Formula, Space group, Method, Remark, Result, experiment
Co2Ni3, "I4/mmm, no. 139", DFT-r2SCAN, -, maximum magnetic moment on an individual atom 2.01 Bohr magnetons; magnetization 1.29 T; spin polarization ratio at the Fermi energy (absolute value) 63 %; energetic preference for ferromagnetism over the lowest-lying alternative ordering 33 meV per magnetic atom, "Ni0.6Co0.4 (alloy, fcc, Fm-3m): saturation magnetisation 1.16 T"
MnFe6In4GaO18, "Pnnm, no. 58", r2SCAN+U+rVV10, the magnetic order is undecided, maximum magnetic moment on an individual atom 3.83 Bohr magnetons; magnetization 0.00 T; energetic preference for ferromagnetism over the lowest-lying alternative ordering -201 meV per magnetic atom, -
Ta2VBi, Cm, r2SCAN+rVV10, -, maximum magnetic moment on an individual atom 1.58 Bohr magnetons; magnetization 0.00 T; spin polarization ratio at the Fermi energy (absolute value) 0.00 %, -
CoGaNbO6, "P21/c, no. 14", r2SCAN+U, -, maximum magnetic moment on an individual atom 0.86 Bohr magnetons; magnetization 0.00 T; energetic preference for ferromagnetism over the lowest-lying alternative ordering -5 meV per magnetic atom, -
SrFeP2O7, P21/c, r2SCAN+U, -, maximum magnetic moment on an individual atom 3.40 Bohr magnetons; magnetization 0.00 T; energetic preference for ferromagnetism over the lowest-lying alternative ordering -1 meV per magnetic atom, -
Cu2GeO4, P42/mcm, r2SCAN+U, -, maximum magnetic moment on an individual atom 0.67 Bohr magnetons; magnetization 0.00 T; energetic preference for ferromagnetism over the lowest-lying alternative ordering -12 meV per magnetic atom, "Cu2GeO4 (I41/amd): ordered moment 0.89 μB (for Cu, roughly, at 2 K, by neutron diffraction, on a powder)"
AgCrVO4, "P-1, no. 2", r2SCAN+U, -, maximum magnetic moment on an individual atom 2.43 Bohr magnetons; magnetization 0.30 T; energetic preference for ferromagnetism over the lowest-lying alternative ordering -6 meV per magnetic atom, -
Sc2MnAlBi, "P-6m2, no. 187", r2SCAN+rVV10, -, maximum magnetic moment on an individual atom 3.62 Bohr magnetons; magnetization 0.00 T; spin polarization ratio at the Fermi energy (absolute value) 0.00 %; energetic preference for ferromagnetism over the lowest-lying alternative ordering -60 meV per magnetic atom, -
CoPd2ZrO6, P2/m, r2SCAN+U, the magnetic order is undecided, maximum magnetic moment on an individual atom 2.57 Bohr magnetons; magnetization 0.30 T; spin polarization ratio at the Fermi energy (absolute value) 52 %; energetic preference for ferromagnetism over the lowest-lying alternative ordering 0.0 meV per magnetic atom, -
InAlNbTe5, P-1, r2SCAN+rVV10, the magnetic order is undecided, maximum magnetic moment on an individual atom 0.64 Bohr magnetons; magnetization 0.04 T; spin polarization ratio at the Fermi energy (absolute value) 40 %; energetic preference for ferromagnetism over the lowest-lying alternative ordering 0.0 meV per magnetic atom, -
V3Si2O7, "C2/m, no. 12", r2SCAN+U, -, maximum magnetic moment on an individual atom 2.14 Bohr magnetons; magnetization 0.00 T; energetic preference for ferromagnetism over the lowest-lying alternative ordering -292 meV per magnetic atom, -
Mo2FeBe2, "P4/mbm, no. 127", DFT-r2SCAN, -, maximum magnetic moment on an individual atom 2.62 Bohr magnetons; magnetization 0.00 T; spin polarization ratio at the Fermi energy (absolute value) 0.00 %; energetic preference for ferromagnetism over the lowest-lying alternative ordering -22 meV per magnetic atom, -
Th2CoNi9, "Immm, no. 71", DFT-r2SCAN, -, maximum magnetic moment on an individual atom 1.67 Bohr magnetons; magnetization 0.27 T; spin polarization ratio at the Fermi energy (absolute value) 48 %; energetic preference for ferromagnetism over the lowest-lying alternative ordering 88 meV per magnetic atom, -
ZrTi2Ni3As, "Pmm2, no. 25", DFT-r2SCAN, the magnetic order is undecided, maximum magnetic moment on an individual atom 0.63 Bohr magnetons; magnetization 0.10 T; spin polarization ratio at the Fermi energy (absolute value) 15 %; energetic preference for ferromagnetism over the lowest-lying alternative ordering 1 meV per magnetic atom, -
Mo4Fe4GeSi3, "Pm, no. 6", DFT-r2SCAN, -, maximum magnetic moment on an individual atom 2.53 Bohr magnetons; magnetization 0.00 T; spin polarization ratio at the Fermi energy (absolute value) 0.00 %; energetic preference for ferromagnetism over the lowest-lying alternative ordering -36 meV per magnetic atom, -
LaFe5P3, "Pnma, no. 62", DFT-r2SCAN, -, maximum magnetic moment on an individual atom 3.02 Bohr magnetons; magnetization 0.00 T; spin polarization ratio at the Fermi energy (absolute value) 0.00 %, -